First-principles data

At the DFT-r2SCAN level, a (100)-oriented surface of BBaCuSe3 [C2/m] (15.4 Å thin film) shows a calculated band gap E_g of 1.01 eV.

According to HISS, a sheet of In7GaSe5S3 [Pm] (2 layers) has a calculated band gap E_g of 2.29 eV.

At the DFT-HSE06 level, the (100) surface of FeB [Cmcm] (8.5 Å film) shows a calculated band gap E_g of 0.00 eV. Experimentally, bulk FeB (Pnma) has a band gap of 0 eV (a metal, no gap).

At the DFT-HSE06 level, a (110)-oriented surface of MoTi5 [P-1] (7.9 Å thin film) shows a calculated band gap E_g of 0.00 eV.

According to DFT-HSE06, a (101)-oriented surface of In3Sc2Sr [P4/mmm] (6.9 Å thin film) has a calculated band gap E_g of 0.00 eV.

According to DFT-HSE06, the (11-20) surface of Ba2Ga3Si [P-6m2] (8.6 Å film) has a calculated band gap E_g of 0.00 eV.

According to HSE06+D3(BJ), a sheet of NbOBr2 [P-1] (2 layers) has a calculated band gap E_g of 1.81 eV.

At the DFT (LDA) level, a (100)-oriented surface of BaPRu [P4/nmm] (8.1 Å thin film) shows a calculated band gap E_g of 0.00 eV.

At the DFT (LDA) level, the (001) surface of TaNb2W8 [C2/m] (20.6 Å film) shows a calculated band gap E_g of 0.00 eV.

According to r²SCAN+D4, a (001)-oriented surface of CuF3Na [Pnma] (8.1 Å thin film) (remark: doubtful: the cells may differ in a second way, such as a distortion that only some of them made, so their differences needn't come from the stated change) has a calculated band gap E_g of 1.21 eV.

According to DFT-PBEsol, a (100)-oriented surface of Au2Se4SiSr [I222] (13.1 Å thin film) has a calculated band gap E_g of 1.44 eV.

At the HSE06+D3 level, Mo2SSe2Te [C2/m] shows a calculated band gap E_g of 1.10 eV.

At the MVS level, a (110)-oriented surface of CoInRhSc [F-43m] (6.6 Å thin film) shows a calculated band gap E_g of 0.00 eV.

At the BLYP level, a (11-20)-oriented surface of CKNO [R3m] (6.2 Å thin film) shows a calculated band gap E_g of 4.39 eV.

At the vdW-DF level, FeO3Pt [Cmmm] shows a calculated band gap E_g of 0.00 eV.

At the DFT-HSE06 level, a (010)-oriented film of SnTa5 (≈14-Å-thick layer, film plane {110} in the underlying cubic frame, outermost Ta exchanged for W) shows a calculated band gap E_g of 0.00 eV.

At the HISS level, the (11-20) surface of SrHOCl [P63mc] (6.2 Å film) shows a calculated band gap E_g of 6.29 eV.

At the DFT-HSE06 level, a (100)-oriented surface of CuGe2O7Sr2 [P-421m] (12.4 Å thin film) shows a calculated band gap E_g of 3.36 eV.

According to DFT-HSE06, a (010)-oriented surface of Ca2LaO6Ta [C2/m] (11.7 Å thin film) has a calculated band gap E_g of 4.15 eV.

According to r²SCAN+rVV10, a (10-10)-oriented surface of ReB2-type B2Ru (7.5 Å thin film) has a calculated band gap E_g of 0.00 eV. Experimentally, bulk B2Ru (Pmmn) has a band gap of 0 eV (a metal, no gap).

According to HISS+SOC, a (010)-oriented surface of Hg3S2Se [Cmc21] (10.9 Å thin film) has a calculated band gap E_g of 1.56 eV.

At the r²SCAN+SOC level, Al2AsIn3Sb4 [C2] shows a calculated band gap E_g of 0.61 eV.

According to HISS+SOC, a sheet of HfPt4S4Se6 [Cm] (1 layer) has a calculated band gap E_g of 1.61 eV.

According to DFT-PBEsol, the (10-10) surface of Sc2Co3Al [P63/mmc] (13.0 Å film) has a calculated band gap E_g of 0.00 eV.